First-principles data

| crystal | symmetry | case | method | theoretical bandgap [eV] | expt. |
|---|---|---|---|---|---|
| H2CdO2 | Cm | - | LDA | 1.53 | H2CdO2 (P-3m1): band gap = 4.45 eV (nanostructure, 40 nm, optical absorption) |
| gamma-Si3N4 | Fd-3m, cubic | pressure: 4 GPa | PBE+D4 | 3.46 | Si3N4 (Fd-3m) at ambient pressure: band gap = 4.85 eV (powder, soft X-ray emission and absorption) |
| HfPd5 | F-43m | at 10 GPa | MS2 | 0.00 | - |
| monoclinic ordered SnS0.25Se1.75 | Pm, monoclinic | - | GGA-PBE | 0.00 | - |